Simulation summary

[vdW-DF2] Al₂SiO₆H₂ [No. 62]: formation energy = -2.6 eV/atom
[RPBE] intermetallic HfAu₃ [No. 59]: formation energy = -0.5 eV/atom
[HSE06, corrected for spin-orbit coupling] RbSn₂Br₅ (rubidium tin bromide) [No. 140]: formation energy = -1.1 eV/atom
[PBE] YbFe2O4 [R-3m]: formation energy = -1.8 eV/atom
[r2SCAN+D3] bis-boronic acid (H₄B₂O₄) [No. 14]: formation energy = -1.4 eV/atom; vs measured: H4B2O4 (phase not stated): formation enthalpy = -1410 kJ/mol (single crystal, 298.15 K, solution reaction calorimetry)
[LDA] skutterudite cobalt triarsenide [No. 204]: formation energy = -0.4 eV/atom
[BLYP] Cd₄As₂I₃ [No. 205]: formation energy = -0.4 eV/atom
[BLYP] antifluorite sodium selenide [No. 225]: formation energy = -1.2 eV/atom; vs measured: formation enthalpy = -337.7 kJ/mol, or -1.1667 eV/atom (298.15 K)
[PBE] CeN [Fm-3m]: formation energy = -1.5 eV/atom; vs measured: formation enthalpy = -326 kJ/mol, or -1.69 eV/atom (rock salt)
[r2SCAN] Ca5(BO3)3F [Cm]: formation energy = -3.2 eV/atom
[LAK] rock-salt NaCl [No. 225]: formation energy = -2.2 eV/atom; vs measured: formation enthalpy = -411 kJ/mol (298 K, thermochemical table)
[rVV10] HfRh3 [Pm-3m]: formation energy = -0.7 eV/atom